Calculated properties

Within DD-r2SCANH with spin-orbit coupling, Zn2Te3O8 [C2/c] is found to have a calculated E_gap of 5.57 eV. Measurements on it find a band gap of 3.75 eV (single crystal, optical absorption).
Within HSE06, glaserite-type Tl2MoO4 is found to have a calculated E_gap of 3.83 eV.
tetragonal TlCuMnSe2 [#119] was studied in HSE06, where its calculated E_gap equals 1.87 eV.
Within HSE06, monoclinic SrMgZn4P4 [#11] is found to have a calculated E_gap of 1.40 eV.